Within vdW-DF, B1 YN (biaxially strained by +0.5% in the (001) plane) is found to have a V/N of 15.3 Å3/atom. As measured, unstrained YN (Fm-3m) has a volume of 14.50 Å³/atom (diffraction).
Within HSE06, Ba1 Ca2 Y1 (#123) (remark: without LO-TO splitting) is found to have a highest optical phonon frequency at Γ of 155 cm^-1.
CdSiP2 (I-42d) was studied in PBEsol, where its calculated VBM–CBM gap equals 1.24 eV. In the lab, it shows a band gap of 2.2 eV (chalcopyrite, 0 K).
ordered Cs2.5Rb0.5AuBr2 (#5) was studied in PBEsol, where its bulk modulus B_0 equals 12 GPa.
Br1 Cl1 O2 Sr2 Zn1 (#107) was studied in PBEsol+D3, where its average electron effective mass equals 0.35 m_0.
Within HSE06, PoAlGaS4 (I-4) is found to have a calculated E_g^dir of 2.904 eV.
Within HSE06, Ir5 Ta3 (#38) (remark: without LO-TO splitting) is found to have a highest optical phonon frequency at Γ of 220 cm^-1.
Within PBEsol, L10 FePt (under 6 GPa pressure) is found to have a lowest Γ-point phonon frequency excluding acoustic modes (imaginary reported as negative) of 177.2 cm^-1.
Cr1 Ta1 W2 (#44) was studied in PBEsol, where its heat of formation equals 0.01 eV atom⁻¹.
Al1 In2 N5 Y2 (#166) (shear strain of +4.5% between the [0001] and [11-20] directions) was studied in PBEsol, where its lowest Γ-point phonon frequency excluding acoustic modes (imaginary reported as negative) equals 73.76 cm^-1, its mean electronic dielectric constant ε_∞ equals 8.928 and its zero-frequency electronic refractive index (directional average) equals 2.988.
Co2 Sb2 Ti1 V1 (#115) was studied in r2SCAN (remark: without LO-TO splitting), where its highest optical phonon frequency at Γ equals 272 cm^-1.
C4 Hf1 Si3 (#115) was studied in AK13, where its mean electronic dielectric constant ε_∞ equals 8.060 and its zero-frequency electronic refractive index (directional average) equals 2.839.
Within PBEsol, C1 Sn1 V2 (#166) is found to have a DOS within ~0.2 eV of E_F of 1.006 states/eV per atom, a mean Fermi speed of 3.063 10⁵ m/s, a Voigt–Reuss–Hill shear modulus of 48.32 GPa, a Young's modulus (Voigt–Reuss–Hill average) of 130.1 GPa, a C11 of 218.8 GPa and a C12 of 68.39 GPa.
Ag2 Cd1 O4 Zr1 (#82) was studied in optB86b-vdW (remark: doubtful: the gap is so narrow that the bands may be inverted), where its hole effective mass (harmonic mean over directions) equals 2.267 m_0.
Al3P2As (Cm) was studied in MACE-MPA-0 (machine-learned potential) (remark: without LO-TO splitting), where its highest optical phonon frequency at Γ equals 427 cm^-1.
Within PET-OMat-S (machine-learned potential), D022 WNi3 (remark: without LO-TO splitting) is found to have a highest optical phonon frequency at Γ of 256 cm^-1.
Li1 N1 S1 Sr2 (#123) was studied in PET-OMat-S (machine-learned potential), where its bulk modulus B_0 equals 54 GPa.
Within DD-r2SCANH+SOC, I4 In2 Sr1 (#12) is found to have a calculated E_g^dir of 3.740 eV.
Ta3 W2 Zr1 (#123) (+3% strain applied along the [001] axis) was studied in r2SCAN, where its V/N equals 18.2 Å3/atom.
Within LDA, Fe4AlGa3Ge4 (I4mm) (remark: doubtful: it includes the strain energy of another functional's geometry) is found to have a heat of formation of -0.26 eV atom⁻¹.
Within r2SCAN, B2 RuAl (Pm-3m) (+0.5% biaxial strain in the (110) plane) is found to have a V/N of 13.3 Å3/atom. When unstrained RuAl (Pm-3m) is measured, the volume is 13.39 Å³/atom (diffraction).
Within r2SCAN+rVV10, C4 Ti1 V3 (#25) (remark: doubtful: it includes the strain energy of another functional's geometry) is found to have a heat of formation of -0.10 eV atom⁻¹.
Within r2SCAN, ordered MnFeIn0.5Ga1.5 (#69) (remark: not the ground state; doubtful) is found to have a V/N of 14.6 Å3/atom.
WMoSiN (Pmm2) was studied in optB88-vdW, where its V/N equals 13.0 Å3/atom.
Within rSCAN, Ag1 In1 Ti1 Zr1 (#99) (remark: doubtful: it includes the strain energy of another functional's geometry) is found to have a heat of formation of -0.14 eV atom⁻¹.
Within HSE06, V2Al (Fmmm) is found to have a DOS within ~0.2 eV of E_F of 0.496 states/eV per atom and a mean Fermi speed of 4.691 10⁵ m/s.
Within PBEsol, C4 Hf1 Nb2 W1 (#47) is found to have a V/N of 11.0 Å3/atom.
Within PBEsol, Ag1 N1 O3 (#167) is found to have a V/N of 9.1 Å3/atom. When Ag1 N1 O3 (Pbca) is measured, the volume is 12.97 Å³/atom (diffraction).
Within PBEsol, Au2CaGeSe2Te2 (C2) is found to have a hole effective mass (harmonic mean over directions) of 0.518 m_0, a Voigt–Reuss–Hill shear modulus of 8.56 GPa, a Young's modulus (Voigt–Reuss–Hill average) of 23.18 GPa, a Hill-averaged Poisson ratio of 0.353, a longitudinal sound velocity v_l (polycrystalline) of 2.345 km s⁻¹ and a v_t (polycrystal) of 1.117 km s⁻¹.
Within PBEsol, SrLa2ZnO5 (I4/mcm) is found to have a static dielectric constant of 64.4.
Within r2SCAN+D3(BJ), ordered In0.2Al0.8N (#119) is found to have a lowest Γ-point phonon frequency excluding acoustic modes (imaginary reported as negative) of 120.9 cm^-1, a mean electronic dielectric constant ε_∞ of 4.750, a zero-frequency electronic refractive index (directional average) of 2.179 and a refractive index difference n_e − n_o of 0.017. When In0.2Al0.8N (alloy, P63mc) is measured, the electronic permittivity is 4.57 (film, in the basal plane, 300 K, spectroscopic ellipsometry) and the size of the birefringence is 0.068 (film, at 413 nm, optically positive, spectroscopic ellipsometry).
ordered Mg0.25Cd0.25Zn0.5Te (#111) was studied in r2SCAN, where its mass density equals 5.133 g/cm³, its average distance from each atom to its closest neighbor equals 2.703 angstrom, its unit-cell parameter a equals 6.281 angstrom, its cell length c equals 6.378 angstrom and its average distance from the Te site to its 4 nearest neighbors equals 2.736 angstrom.